Cr4BC [P4/nbm], 1 + 1 superlattice / r²SCAN+rVV10 / volume 9.0 Å³/atom
trigonal NbWSe2S2 [#156], superlattice period 4 + 4 / rev-vdW-DF2 / theoretical band gap 0.00 eV
PdNi3 [P63/mmc] / PET-OMat-S (machine-learned potential) / shear modulus (Hill average) 60.01 GPa / Young's modulus (Hill average) 162.6 GPa / elastic constant C11 282.1 GPa / elastic constant C12 150.8 GPa / elastic constant C13 126.0 GPa / elastic constant C33 311.5 GPa
tetragonal FeMnTa8P2 [#83], superlattice period 2 + 2 / r2SCAN meta-GGA / density of states within about 0.4 eV of the Fermi level 0.720 states/eV per atom / spin polarisation near the Fermi level -4.68 % / largest spin moment on one atom 1.627 μB
TaIr3 [P63/mmc] / r2SCAN meta-GGA / theoretical band gap 0.00 eV
BSe (boron monoselenide), 2D sheet, 2L, θ = 180°, Se atop Se / N12-SX / theoretical band gap 3.46 eV
orthorhombic Al2SbAs [#65], superlattice period 1 + 1 / r2SCAN meta-GGA / onset of strong absorption (10 per μm) 2.751 eV / reflectance at 589 nm 30.70 % / refractive index at 589 nm 3.483 / extinction coefficient at 589 nm 0.069 / refractive index at 193 nm 1.153 / extinction coefficient at 193 nm 2.590
Po2Bi2S, 2D sheet / HSE12 / theoretical band gap 1.23 eV
hexagonal MnB2 (manganese diboride) [#191] / SevenNet-0 (machine-learned potential) (remark: not the ground state) / volume 7.5 Å³/atom; vs experimental value: volume = 7.93 Å³/atom (diffraction)
tetragonal In4Sr3BaAs4 [#107] / HISS / theoretical band gap 0.00 eV
tetragonal CoRhMo2 [#139] / r²SCAN+rVV10 / density of states within about 0.4 eV of the Fermi level 0.625 states/eV per atom
monoclinic NbHfMgC [#10], superlattice period 1 + 1 / r2SCAN meta-GGA / density of states within about 0.4 eV of the Fermi level 0.541 states/eV per atom
orthorhombic CuCoF4 [#65], superlattice period 1 + 1 / r2SCAN meta-GGA / net magnetic moment 0.67 μB/atom
LaAlSe2 [Pm] / DFT (PBEsol) / elastic Debye temperature 308.1 K
rhombohedral Ag2AuPt [#160] / r2SCAN meta-GGA / density of states within about 0.4 eV of the Fermi level 0.339 states/eV per atom
monoclinic Al2AuAg [#6], superlattice period 1 + 1 / DFT-LDA (remark: doubtful: it includes the strain energy of another functional's geometry) / formation energy -0.28 eV/atom
Sr2AlInBi4 [P4/mmm], 1 + 1 superlattice / HSE06 hybrid DFT (remark: doubtful: the k-mesh, or the interpolation on it, may be too coarse) / density of states within about 0.4 eV of the Fermi level 0.427 states/eV per atom
hexagonal SnIn [#187], superlattice period 3 + 3 / r2SCAN meta-GGA / density 7.222 g/cm³ / mean distance from In to its 12 nearest neighbours 3.371 Å / mean distance from Sn to its 12 nearest neighbours 3.355 Å
orthorhombic PtFeNb2Ta2 [#65], superlattice period 2 + 2 / r2SCAN meta-GGA / theoretical band gap 0.00 eV
orthorhombic SnPd3 [#59] / DFT (PBEsol) / volume 15.7 Å³/atom; vs experimental value: SnPd3 (Pm-3m): volume = 15.71 Å³/atom (diffraction)
orthorhombic InTiMg4 [#38] / DFT (PBEsol) / density of states within about 0.4 eV of the Fermi level 0.800 states/eV per atom / spin polarisation near the Fermi level 9.91 % / largest spin moment on one atom 0.913 μB
orthorhombic Ir5Ti [#65] / SevenNet-0 (machine-learned potential) / bulk modulus 287 GPa
MgZnSe2 [P-421m], 2 + 2 superlattice / HSE06 hybrid DFT / density 3.978 g/cm³ / mean distance to the nearest neighbour 2.475 Å / lattice constant a 7.046 Å / lattice constant c 8.330 Å / mean distance from Mg to its 4 nearest neighbours 2.570 Å / mean distance from Zn to its 4 nearest neighbours 2.478 Å
orthorhombic Ir2YLaAs2 [#44], superlattice period 1 + 1 / PET-MAD-S 1.6 (machine-learned potential) / formation energy -1.11 eV/atom